Simulation summary

compound, space group, case, theory, remark, result, experiment
Ba1 Bi2 Sr2, No. 164, -, PBEsol, doubtful: two programs disagree under PBEsol, hole eff. mass (directional harmonic avg.) 0.209 m_e, -
Hf1 N1 Zr2, No. 5, +1% uniaxial strain along [100], HSE06, -, DOS within ~0.2 eV of EF 0.234 states/eV per atom; strain-induced change in total energy 1.115 meV/atom; uniaxial stress σ (positive in tension) 1.976 GPa, -
C1 Sn1, No. 136, -, SOGGA11, doubtful, static dielectric constant ε0 13.9, -
Cd1 Cu2 Ge1 S2 Se2, No. 42, -3.6% biaxial strain in the (001) plane, PBEsol, -, strain-induced change in total energy 14.51 meV/atom; average in-plane stress (σxx + σyy)/2 (tensile > 0) -3.162 GPa, -
Ag1 Ga6 La1, No. 123, -, PET-OMAD-S (machine-learned potential), -, modulus of rigidity (Hill average) 15.75 GPa; E_VRH 43.87 GPa; elastic constant C11 76.80 GPa; elastic constant C12 70.69 GPa; elastic constant C13 52.15 GPa; elastic constant C33 111.7 GPa, -
Bi3 In4 Se1, No. 121, -, SevenNet-0 (machine-learned potential), -, bulk modulus B0 33 GPa, -
Fe2 Mn1 Pt5, No. 139, -, PBEsol, not the ground state, bulk modulus B0 230 GPa, -
Br1 Ca1 Cl1 O2 Sr2, No. 107, -, r2SCAN, -, softest optical mode frequency at q = 0 (negative if unstable) 55.22 cm^-1; one-third of the trace of the high-frequency dielectric tensor 3.360; orientationally averaged refractive index in the long-wavelength limit 1.833; optical birefringence (extraordinary minus ordinary) 0.008, -
3R-MoS2, No. 160, +1.5% uniaxial strain along [11-20], rev-vdW-DF2, -, a-axis lattice constant 3.174 Å; cell length c 18.38 Å; mass density 4.926 g cm⁻³; mean distance to the closest neighbouring atom 2.405 Å; shortest center-to-vertex distance in the Mo coordination polyhedron 2.405 Å; first-shell Mo bond distance (max.) 2.419 Å, "unstrained MoS2 (3-layer polytype, R3m): a = 3.17, c = 18.38 Å; unstrained MoS2 (3R, R3m): density 5.0098 g/cm³ (single crystal)"
Ni4 Pt1 Zr1, No. 216, at 2.5 GPa, r2SCAN, -, a-axis lattice constant 6.700 Å; mass density 11.51 g cm⁻³; mean distance to the closest neighbouring atom 2.493 Å; shortest center-to-vertex distance in the Pt coordination polyhedron 2.776 Å; first-shell Pt bond distance (max.) 2.901 Å; ΔV/V -1.096 %, -
Al1 Au4 Sc1, No. 216, -, LDA, -, cell volume per atom 18.0 A^3/atom, -
Sn1 Zr3, No. 63, -, PBEsol, -, computed energy band gap 0.00 eV, "Sn1 Zr3 (A15, Pm-3n): band gap 0 eV (a metal, no gap)"
Pt1 Sr1 Zn2, No. 160, -, r2SCAN, -, bulk resistivity at room temperature 21.0 μΩ·cm, -
Mg1 Rh5, No. 65, -, r2SCAN, without LO-TO splitting, highest-frequency Γ mode without LO–TO splitting 310 cm^-1, -
C1 Nb1 Si1 Zr1, No. 164, -, PBEsol, -, DOS within ~0.2 eV of EF 0.379 states/eV per atom; modulus of rigidity (Hill average) 110.4 GPa; E_VRH 277.0 GPa; elastic constant C11 295.4 GPa; elastic constant C12 117.1 GPa; elastic constant C13 140.1 GPa, -
Cd1 Ge1 O4 Zn1, No. 26, -, PBEsol, -, cell volume per atom 11.8 A^3/atom, -
Ge1 In1 La1 Y1, No. 38, -, r2SCAN, -, cell volume per atom 27.8 A^3/atom, -
Ag5 Sr1, No. 216, -, r2SCAN, -, bulk resistivity at room temperature 19.8 μΩ·cm, -
Sr3Hg2Mg2P4, P-3m1, -, PET-OMAD-S (machine-learned potential), -, bulk modulus B0 52 GPa, -
Ga1 Nb1 Zn2, No. 123, -, PBEsol, -, bulk modulus B0 143 GPa, -
As4 Be1 Ge2 Mg1, No. 82, on the lattice of MgBeSn2As4, HSE06, -, computed energy band gap 0.93 eV, -
Ag1 Al1 Si1 Te4, No. 82, -, PBEsol, -, formation energy per atom -0.19 eV per atom, -
La2 O2 S1, No. 58, -, PBEsol, -, static dielectric constant ε0 32.9, -
2H-MoTe2, P63/mmc, at 2 GPa, rev-vdW-DF2, without LO-TO splitting, highest-frequency Γ mode without LO–TO splitting 288 cm^-1, MoTe2 (P63/mmc) at ambient pressure: highest zone-centre phonon 290 cm⁻¹ (micro-Raman)